{"formula": "1T-NbS2", "sg": "P-3m1, trigonal", "xc": "r²SCAN", "mean atomic volume [Å3/atom]": 20.4}
{"formula": "triclinic Ti5RuNb18O36", "sg": "P1, triclinic", "xc": "r2SCAN+U", "calculated Eg [eV]": 0.00}
{"formula": "orthorhombic BaMg2Pt", "sg": "Cmcm, orthorhombic", "case": "neutral platinum vacancy defect, Pt-rich limit", "xc": "r²SCAN", "defect formation energy [eV]": 2.70}
{"formula": "(001)-oriented monoclinic Y2Nb2C3 surface", "sg": "C2/m, monoclinic", "xc": "r²SCAN", "surface energy γ [J/m²]": 1.74}
{"formula": "tetragonal Hf4ZnIn10Al", "sg": "P4mm, tetragonal", "xc": "r2SCAN+rVV10", "formation energy from the elements [eV atom⁻¹]": -0.20}
{"formula": "tetragonal AgHg2AlS4", "sg": "I-42m, tetragonal", "case": "cobalt substituting for aluminum", "xc": "r2SCAN, against HSE06's band edges", "defect donor level below the conduction band edge [eV]": 1.16, "acceptor CTL w.r.t. VBM [eV]": 0.84, "energy separation between the deepest defect level and the nearest band edge [eV]": 0.73}
{"formula": "tetragonal GeO2", "xc": "G0W0@r2SCAN", "calculated G₀W₀ quasiparticle band gap [eV]": 4.40, "measured": "band gap 4.68 eV (rutile, 10 K, optical absorption)"}
{"formula": "trigonal ordered Mg0.2Zn0.8S", "sg": "P3m1, trigonal", "xc": "r²SCAN", "density ρ [g/cm³]": 3.67, "ΔE vs. competing phases [meV atom⁻¹]": 18, "E_coh per atom [eV atom⁻¹]": 3.34}
{"formula": "Ti3SnO8", "sg": "Cmmm", "xc": "G0W0@r2SCAN (with r2SCAN's spin-orbit coupling added)", "minimum vertical band gap from one-shot GW with spin-orbit coupling [eV]": 3.45, "calculated difference between the direct and fundamental band gaps (G0W0+SOC) [eV]": 0.00}
{"formula": "tetragonal TiRh4", "sg": "I4/m, tetragonal", "xc": "r²SCAN", "modulus of elasticity in shear [GPa]": 121, "tensile modulus [GPa]": 314}
{"formula": "GeSeS", "sg": "P21/c", "case": "I on Se's site", "xc": "the study of a defect in HSE06 (with r2SCAN+rVV10's lattice and size correction)", "depth of the defect donor level from the conduction band edge (HSE06 hybrid functional) [eV]": 0.97, "EA − E_VBM of the defect (HSE06) [eV]": 1.82, "HSE06 depth of the defect's deepest level from the nearer band edge [eV]": 0.97}
{"formula": "Mg2GaPN4", "sg": "Pmn21", "xc": "HSE06", "formation energy from the elements [eV atom⁻¹]": -0.87}
{"formula": "μ-Ta7Fe6", "xc": "r²SCAN", "net spin moment [μ_B/atom]": 0.00}
{"formula": "monoclinic BiIn2O5", "sg": "C2/c, monoclinic", "xc": "r²SCAN", "remark": "the magnetic order is undecided", "site magnetic moment (max.) [μ_B]": 0.10, "magnetic polarization J [T]": 0.05, "magnitude of the spin polarization at the Fermi level [%]": 29, "energy gain of the FM state over the most stable alternative spin configuration [meV per magnetic atom]": 0.0}
{"formula": "ZrRh", "sg": "Cmcm", "case": "(131) surface", "xc": "r²SCAN", "work function φ [eV]": 3.99}
{"formula": "Ba2ZnO3", "sg": "C2/c", "case": "interstitial Cu", "xc": "r2SCAN, against HSE06's band edges", "defect donor level below the conduction band edge [eV]": 0.87, "acceptor CTL w.r.t. VBM [eV]": 3.54, "energy separation between the deepest defect level and the nearest band edge [eV]": 0.87}